Formula	Symmetry	Case	Method	Remark	Result	observed
AgInSe2	No. 166	[0001], [11-20] shear strain component = +3.6%	LDA	-	electronic density of states near the Fermi level (within about 0.2 eV) 0.252 states/eV per atom; average electron speed at the Fermi level 3.927 10⁵ m/s	-
ZnSnO3	No. 38	-	SevenNet-0 (machine-learned potential)	-	E_f -1.4 eV/atom	-
Zr6AlCrO2	No. 38	-	PBEsol+DMFT	-	highest long-lived on-site d-electron moment in the paramagnetic (PM) phase 0.735 μB; largest instantaneous d-shell magnetic moment 2.252 μB; quasiparticle mass enhancement factor m*/mb 1.171	-
Sc2Se3	Fddd	+2% biaxial strain in the (001) plane, other dimensions held	HSE06	-	mean nearest-neighbour (NN) spacing 2.693 Å; d_min(Se–first shell) 2.693 Å; maximum first-shell Se–neighbour separation r_max 2.775 Å	-
Nb3ZnIn2	P4/mmm	-	r2SCAN	-	calculated E_gap 0.0 eV	-
Ti4Mo3	No. 8	biaxial ε∥ = +1%, (010) plane	r2SCAN	-	electronic density of states near the Fermi level (within about 0.2 eV) 1.092 states/eV per atom; energy difference ΔE with respect to the unstrained lattice 2.669 meV/atom; average in-plane stress (tensile positive) 2.591 GPa	-
Rh4PdSi2	No. 166	-	MACE-MPA-0 (machine-learned potential)	-	E_f -0.5 eV/atom	-
BaCaBi	No. 129	-	LDA (VWN)	-	electronic density of states near the Fermi level (within about 0.2 eV) 1.740 states/eV per atom	-
wurtzite InAs	No. 186	-	HSE06	-	calculated E_gap 0.2 eV	InAs (wurtzite, P63mc): band gap = 0.48 eV (nanostructure, 10 K, polarized photocurrent spectroscopy)
MnPt7	No. 65	-	PBEsol	-	E_f -0.2 eV/atom	-
MgLa2PbO6	R-3	-	mBJ	-	me* 1.10 m0	-
Sc4AgNi2Cd	No. 166	-	PET-OMat-S (machine-learned potential)	-	bulk elastic modulus 85 GPa	-
Zr4C2AsSe	P-6m2	-	r²SCAN+rVV10	-	atomic volume 16 A^3/atom	-
CaYCo2Ga	No. 44	-	TM	-	E_f -0.2 eV/atom	-
Cr2Co2C	No. 166	-	vdW-DF2	-	net magnetization 0.6 μB per atom	-
Zr2Ta2NbNi	No. 12	-	BLYP	doubtful: the average over energy may be far from the value at the Fermi level itself, and can even change the other way	electronic density of states near the Fermi level (within about 0.2 eV) 1.026 states/eV per atom	-
C2H6Cl2SO	P21	-	r²SCAN+D3(BJ)	doubtful	me* 3.27 m0	-
Zr5Sb	Cmmm	-	MACE-MPA-0 (machine-learned potential)	doubtful: it relaxed to a cell whose proportions differ from the given one's by over 8%	bulk elastic modulus 80 GPa	-
YO2	No. 12	-	HSE06	-	calculated E_gap 5.8 eV	-
CsH	No. 221	biaxial ε∥ = +1%, (111) plane	PBEsol	-	me* 0.38 m0	-
RbNaGeF6	No. 149	-	r2SCAN	-	E_f -3.0 eV/atom	-
Ca2RuAsO6	C2/m	-	r2SCAN	-	E_f -2.1 eV/atom	-
CaEuFe4Si4	No. 65	-	MACE-MPA-0 (machine-learned potential)	-	atomic volume 16 A^3/atom	-
AcLaTl2Te3Se	No. 6	-	r2SCAN	-	atomic volume 38 A^3/atom	-